First-principles data

Ga in R-3m (spin polarisation off) was studied in r2SCAN+rVV10, where its D_calc equals 5.41 g/cm3, its energy of cohesion equals 2.96 eV atom⁻¹ and its density of states at the Fermi level equals 0.199 per eV per atom. Experiment gives Ga (Cmce) a cohesive energy of 2.82 eV per atom (sublimation energy). Experiment gives Ga (orthorhombic, Cmce) a density of 5.904 g/cm³. hexagonal Laves phase Fe2Hf (21-30) was studied in r²SCAN, where its vacuum work function equals 3.90 eV. Zr3CoS6 in Pc was studied in r²SCAN, where its theoretical band gap E_g equals 0.38 eV. CaB2TeO6 in P32 was studied in r²SCAN, where its magnetic moment per atom equals 0.00 μB/atom. Within r²SCAN, Ni12AlO26 in R-3 is found to have an atomic volume of 10.1 Å3/atom. Na2Nb2Sb2O in I4/mmm was studied in r²SCAN, where its E_f equals -0.94 eV atom⁻¹. Al3CoPa2 in P63/mmc was studied in r²SCAN, where its largest atom-resolved magnetic moment equals 1.14 μ_B, its μ_0M equals 0.00 T, its magnitude of the spin polarization at the Fermi level equals 46 % and its FM stabilisation energy against the most favourable competing order equals 11 meV per magnetic atom. Within r²SCAN, MnFe2IrB2 in I41md is found to have an E_f of -0.29 eV atom⁻¹. Mn2Ni2SbAs in I-42d was studied in r²SCAN, where its E_f equals -0.38 eV atom⁻¹. Within PBEsol+DMFT at 600 K with J = 0.38 eV, paramagnetic, TcSrO3 in Pm-3m (j: 0.38, double counting: following, bands: pbesol, kelvin: 600) is found to have a DMFT gap in the paramagnetic phase of 0.0 eV, a maximum single-axis long-lived local moment of the paramagnetic phase from DMFT of 1.12 μ_B and a highest DMFT-calculated instantaneous local moment along the quantization axis of 1.95 μ_B. PtLa2Ge2 in P4/mbm was studied in r²SCAN, where its atomic volume equals 22.6 Å3/atom. Within r2SCAN+rVV10, CuTaF8 in P-1 is found to have a magnetic moment per atom of 0.00 μB/atom. Within r²SCAN, NiBi2SrSe5 in P-1 is found to have a magnetic moment per atom of 0.00 μB/atom. Within r²SCAN, MnCrTiC in P4/mmm is found to have a G of 122 GPa and an elastic modulus of 280 GPa. W7Ti (312) in P4/mmm was studied in r²SCAN, where its surface energy σ equals 3.66 J/m2. RuAl2Si in Pna21 was studied in r²SCAN, where its E_f equals -0.44 eV atom⁻¹. Within r²SCAN, HgTeO2F2 in Cmcm is found to have a bulk modulus B_0 of 40 GPa. Within r2SCAN+rVV10, Bi2IrO7 in Pc is found to have an E_f of -0.90 eV atom⁻¹. Within AMSET (on r2SCAN's bands), ordered CaMg0.75Cd0.25AsI in P-3m1 (light: 450, lifetime: 1, gap: HSE06, bands: semilocal) is found to have an electron mobility (μ_e) of the cell's absorber of 62.9 cm² V⁻¹ s⁻¹ and a μ_h in the photovoltaic cell of 22.9 cm² V⁻¹ s⁻¹. Within r²SCAN, MgTi4Mn2 in R-3m is found to have a D_calc of 4.50 g/cm3, an energy relative to competing phases of 79 meV atom⁻¹, an energy of cohesion of 3.84 eV atom⁻¹ and a density of states at the Fermi level of 0.76 per eV per atom. Cu8ZnBe3O16 in P-4m2 was studied in r²SCAN (remark: the magnetic order is undecided), where its magnetic moment per atom equals 0.57 μB/atom. Within r²SCAN, B20-type MnGe is found to have a bulk modulus B_0 of 78 GPa. When MnGe (P213) is measured, the bulk modulus is 106 GPa (cubic B20, powder, neutron diffraction under pressure). Ag4P3 in R-3 was studied in r2SCAN+rVV10, where its magnetic moment per atom equals 0.00 μB/atom. Within r²SCAN, MoAlO4F (110) in C2/c is found to have an ionisation energy of 9.04 eV.